compound	space group	experiment	theory	remark	cell volume per atom [Å^3/atom]
Sr4SbAsBr2	I-4m2	-	hybrid DFT (HSE06)	-	35
MnFe2PtNi4	Amm2	-	MACE-MPA-0 (machine-learned potential)	-	12
MoW6Al	C2/m	-	DFT-PBEsol	-	15
PbCd3Se4	I-42m	-	SOGGA	-	30
Ta3Ni2	I4/mmm	-	DFT (r2SCAN)	-	15
Ru3Rh3Co2	R-3m	-	DFT-PBEsol	-	13
ordered Cs0.5Li0.5Br	Immm	-	DFT-PBEsol	-	33
RhAsP	P21/c	-	DFT-PBEsol	-	16
ScRh4	I4/m	-	DFT-PBEsol	-	14
Hf2PdSi2	C2/m	-	DFT (r2SCAN)	-	17
Ru5Pt3Al8	Pm-3m	-	DFT-PBEsol	-	13
LaYRu2Pb2Si2	P-1	-	HSEsol	-	21
ZrMoWO8	Cc	-	DFT (r2SCAN)	-	13
Ta4Ag7PdCu4	I4mm	-	MACE-MPA-0 (machine-learned potential)	-	16
potassium manganese chloride	P21/m	-	hybrid DFT (HSE06)	not the ground state	32
Pd5Ag3	Cmmm	-	DFT (r2SCAN)	-	16
ordered NaCdAs0.75P0.25	P-43m	-	PET-MAD-S 1.6 (machine-learned potential)	-	23
CaCdV2O7	C2	-	DFT-PBEsol	-	14
rubidium permanganate	Pnma	volume = 17.42 Å³/atom (diffraction)	PET-OMat-S (machine-learned potential)	-	19
ordered Cd0.4Hg0.4Zn0.2Te	I-4m2	-	hybrid DFT (HSE06)	-	34
SrMgTiPt2	I-4m2	-	SevenNet-l3i5 (machine-learned potential)	-	21
HfPdSi	P-62m	HfPdSi (Pnma): volume = 16.05 Å³/atom (diffraction)	DFT-PBEsol	-	16
Ba2PdSe	R-3m	-	SevenNet-l3i5 (machine-learned potential)	-	38
strontium metaantimonate	C2/m	SrSb2O6 (P-31m): volume = 14.35 Å³/atom (294 K, diffraction)	DFT-PBEsol	-	15